Calculated properties

We ran DFT-r2SCAN on AgHgSbSe2 (P2_1/m, monoclinic) (remark: doubtful: it relaxed to a cell whose proportions differ from the given one's by over 8%) and found that its computed electronic band gap is 0.50 eV.

When Pt3NiTe8 (R-3m, rhombohedral) is calculated with r2SCAN+D3(BJ), the average DOS within approximately ±0.4 eV of the Fermi level is 0.356 states/eV per atom.

We ran PET-OMat-S (machine-learned potential) on Cs2CeI6 (Fm-3m, cubic) (remark: without LO-TO splitting) and found that its highest optical phonon frequency at Γ is 157 cm^-1.

We ran DFT-r2SCAN on Ga4AlN2As3 (R3m, rhombohedral) (+1% uniaxial deformation along [1-100]) and found that its lattice parameter a is 3.694 Å, its unit-cell edge length c is 45.48 Å, its theoretical density is 5.216 g/cm3, its mean distance to the closest neighbouring atom is 2.169 Å, its d_min(As–first shell) is 2.342 Å and its longest center-to-vertex distance in the As coordination polyhedron is 2.443 Å.

We ran DFT-HSE06 on CrHfF6 (I4/mmm, tetragonal) (ferromagnetic configuration) and found that its largest atomic spin magnetic moment is 3.760 Bohr magnetons.

When SbSe2 (C2/m, monoclinic) is calculated with rVV10, the hole effective mass (harmonic mean over directions) is 0.205 m_e.

We ran DFT-r2SCAN on NpRh2Ge2 (I4/mmm, tetragonal) and found that its volume is 17.9 Å^3/atom.

When SnS (P6_3/mmc, hexagonal) (under an applied pressure of 1.5 GPa) is calculated with DFT-PBEsol, the average DOS within approximately ±0.2 eV of the Fermi level is 0.220 states/eV per atom, the ⟨vF⟩ is 6.978 10⁵ m/s and the ΔH relative to the NaCl-type structure is 77.90 meV/atom.

When NaBa3Ta2O9 (P-3m1, trigonal) (sheared by +5.4% between the [1-100] and [11-20] axes) is calculated with DFT-r2SCAN, the computed electronic band gap is 0.00 eV.

When PdTl6 (P4/mmm) is calculated with SOGGA, the volume is 26.1 Å^3/atom.

We ran DFT (LDA) on Rb2Ge3Te5 (C2/m, monoclinic) (remark: doubtful: it includes the strain energy of another functional's geometry) and found that its formation energy from the elements is -0.36 eV/atom.

When SrCaCu4O4 (I-4m2, tetragonal) is calculated with B1WC, the computed minimum direct energy gap is 2.902 eV.

When Ru6CoSi7 (P4/mmm) is calculated with DFT-r2SCAN (remark: without LO-TO splitting), the highest optical phonon frequency at Γ is 480 cm^-1.

Measurements on TaTe2 (C2/m) find a volume of 26.32 Å³/atom (diffraction). When TaTe2 (R-3m, rhombohedral) is calculated with BEEF-vdW, the volume is 28.8 Å^3/atom.

We ran PET-OMat-S (machine-learned potential) on Ba2Sr2SnS5 (P1, triclinic) (P1 ordering, 50% unlike pairs) and found that its formation energy from the elements is -1.77 eV/atom.

We ran DFT-HSE06 on Pb3Hg5Se8 (P3m1) (on the lattice of Pb3Hg5S8) and found that its computed minimum direct energy gap is 0.770 eV.

When TlVF8 (Amm2, orthorhombic) is calculated with DSH, the computed electronic band gap is 5.43 eV.

In the lab, CdSiO3 (phase not stated) shows a formation enthalpy of -1189 kJ/mol (298 K). We ran DFT-PBEsol on CdSiO3 (R-3c, rhombohedral) and found that its formation energy from the elements is -2.00 eV/atom.

When Ca4SiGeO8 (Cmmm, orthorhombic) is calculated with DFT-r2SCAN, the formation energy from the elements is -2.97 eV/atom.

We ran PBE0 on ordered Sn0.25Si0.75S2 (C2, monoclinic) (in the unit cell of SnSi3Se8) and found that its computed electronic band gap is 4.24 eV.

We ran optB88-vdW+SOC on W4Ir3RhCo2 (C2, monoclinic) (in the unit cell of Ru4Ir3RhCo2) and found that its average DOS within approximately ±0.2 eV of the Fermi level is 0.818 states/eV per atom.

We ran MS1 on Ir3Si (I4/mcm, tetragonal) (+1.5% (001) biaxial strain) and found that its volume is 13.7 Å^3/atom.

When La2Mn2CSi2 (C2/m, monoclinic) is calculated with DFT-PBEsol, the computed electronic band gap is 0.00 eV.

We ran HSE12s+SOC on Ag4Al5 (P-1) and found that its average DOS within approximately ±0.2 eV of the Fermi level is 0.261 states/eV per atom.

When Sc4Mn4PbSi3 (I4mm, tetragonal) (↑↓↑↓ spin stacking of (110) planes) is calculated with DFT-PBEsol, the theoretical density is 5.897 g/cm3 and the mean distance to the closest neighbouring atom is 2.471 Å.

When BiAsSe (Pnma, orthorhombic) is calculated with r2SCAN+D3(BJ) (remark: doubtful: it includes the strain energy of another functional's geometry), the formation energy from the elements is -0.18 eV/atom.

We ran DFT-HSE06 on Zr3NbCN3 (P4/mmm, tetragonal) (remark: without LO-TO splitting) and found that its highest optical phonon frequency at Γ is 598 cm^-1.

We ran PBEsol+DMFT on MoSi2 (Cmcm) and found that its maximum long-time d-shell magnetic moment in the paramagnetic phase is 0.059 Bohr magnetons, its largest unscreened (instantaneous) d-shell local moment is 1.681 Bohr magnetons and its quasiparticle mass enhancement is 1.056.

When AuCuIn2Bi4 (P3m1, trigonal) (+0.5% (0001) biaxial strain) is calculated with PET-OMat-S (machine-learned potential), the volume is 28.6 Å^3/atom.

We ran rVV10 on CTe2 (Pbcn) (-1.2% biaxial strain in the (001) plane) and found that its computed electronic band gap is 0.42 eV.

We ran SevenNet-l3i5 (machine-learned potential) on a nanosheet of TiSSe (+1% in-plane uniaxial strain perpendicular to the shortest lattice vector) and found that its minimum optical phonon frequency ω_min at the Γ point (imaginary modes negative) is 109.2 cm^-1.

We ran DFT-HSE06 on Al6Si5 (R-3c) (at 5 GPa) and found that its volume is 18.1 Å^3/atom.